{"formula": "TiNiSi-type CoGeMn", "xc": "MACE-MPA-0 (machine-learned potential)", "volume [Å³ per atom]": 13}
{"formula": "MgTiO3", "sg": "Cmcm", "xc": "DFT-PBEsol", "volume [Å³ per atom]": 10, "lab value": "MgTiO3 (R-3): volume = 10.26 Å³/atom (diffraction)"}
{"formula": "tetragonal NbSTa", "sg": "P4mm", "case": "1/1 superlattice", "xc": "r2SCAN+D3(BJ)", "volume [Å³ per atom]": 17}
{"formula": "rock-salt MgSe", "sg": "Fm-3m", "xc": "PET-OMat-S (machine-learned potential)", "volume [Å³ per atom]": 21}
{"formula": "tetragonal Si4TaV", "sg": "P4/mmm", "case": "1/1 superlattice", "xc": "MACE-MPA-0 (machine-learned potential)", "volume [Å³ per atom]": 14}
{"formula": "Ti2W4MnCo", "sg": "P-4m2", "case": "1 + 1 superlattice", "xc": "MACE-MPA-0 (machine-learned potential)", "volume [Å³ per atom]": 15}
{"formula": "TiIrRh", "sg": "P2/c", "case": "2 + 2 superlattice", "xc": "DFT-HSE06", "volume [Å³ per atom]": 14}
{"formula": "monoclinic Ca2CdS2Se2Zn", "sg": "Pm", "case": "2/2 superlattice", "xc": "DFT-r2SCAN", "volume [Å³ per atom]": 28}